Calculations on monoclinic rubidium tantalate (+2.4% uniaxial deformation along [010]) with PBEsol yield a cell length a of 9.533 Å, a cell length b of 8.720 Å, a c-axis lattice parameter of 8.067 Å, a theoretical density of 6.254 g/cm^3, a ⟨d_NN⟩ of 2.092 Å and a d_min(O–first shell) of 1.823 Å. When RbTaO3 (C2/m) is measured, a = 9.589, b = 8.505, c = 8.135 Å (X-ray diffraction, on the paper's own axes).
Calculations on K2AuAs (Cmcm, #63) (+1% (001) biaxial strain) with PBE yield an E_strained − E_unstrained of 0.867 meV atom⁻¹ and an average in-plane stress (tensile positive) of 0.437 GPa.
With PW91, we obtain for a nanosheet of GaSe (gallium(II) selenide) (remark: without LO-TO splitting) an ω_max(Γ) of 301 1/cm.
Calculations on monoclinic InSe (C2/m) with PBE+D3(BJ) yield a theoretical density of 6.215 g/cm^3, a ⟨d_NN⟩ of 2.688 Å, a cell length a of 11.88 Å, a cell length b of 4.138 Å, a c-axis lattice parameter of 4.505 Å and a β (conventional cell) of 110.8 °. Experimentally, InSe (phase not stated) has a density of 5.55 g/cm³.
Calculations on stishovite (silicon dioxide) (P4_2/mnm, #136) with non-SCC DFTB (tight binding) yield a total energy with respect to the Ima2 structure of 163.0 meV atom⁻¹.
Calculations on AuIn2Sn2 (C2/c, #15) with PBE yield a volume per atom of 26.0 Å3/atom.
Calculations on SbTe4 (P4/mcc) (-2.25% biaxial strain in the (001) plane, other dimensions held) with PBE yield a calculated band gap E_g of 0.00 eV.
Calculations on Ag5FeO4 (Aea2, #41) with PBE+U yield a magnetic moment of 0.00 Bohr magnetons per atom.
Calculations on cotunnite-type calcium hydride with r2SCAN yield a direction-averaged optical dielectric constant of 4.094 and a n_∞ (orientational average) of 2.023.
With PBE, we obtain for Na2NiTiO4 (P2/m, #10) (+1.5% (100) biaxial strain) a volume per atom of 10.9 Å3/atom.
Calculations on TiO2 (titania) (Pnma, #62) ([100]–[010] shear strain: +1.5%) with PBE yield a m_e* of 2.02 m_0. Experiment gives unstrained TiO2 (anatase, I41/amd) an electron mass of 1 m_e (single crystal).
With rev-vdW-DF2, we obtain for Sc2Ge2Te5 (P-3m1, #164) (+3% (0001) biaxial strain) a cell length a of 4.293 Å, a c-axis lattice parameter of 16.70 Å, a theoretical density of 5.440 g/cm^3, a ⟨d_NN⟩ of 2.945 Å, a d_min(Te–first shell) of 2.866 Å and a largest Te–ligand distance in the first coordination shell of 3.098 Å.
With r2SCAN, we obtain for MgTi4O8 (R-3m) (-1.6% biaxial strain in the (0001) plane) a cell length a of 5.891 Å, a c-axis lattice parameter of 14.30 Å, a theoretical density of 3.986 g/cm^3, a ⟨d_NN⟩ of 1.989 Å, a d_min(Mg–first shell) of 2.115 Å and a largest Mg–ligand distance in the first coordination shell of 2.115 Å.
With PBE, we obtain for ScGaAlN3 (Imm2, #44) (+2% (001) biaxial strain) a lowest zone-center optical phonon frequency (negative if imaginary) of -109.1 1/cm, a direction-averaged optical dielectric constant of 8.252 and a n_∞ (orientational average) of 2.873.
With PBE, we obtain for B2 PdAl (Pm-3m) (-0.5% biaxial strain in the (110) plane) (remark: without LO-TO splitting) an ω_max(Γ) of 233 1/cm.
With PBEsol, we obtain for ordered Sn0.5Si0.5O2 (I-4, #82) (+1% (110) biaxial strain) (remark: without LO-TO splitting) an ω_max(Γ) of 940 1/cm.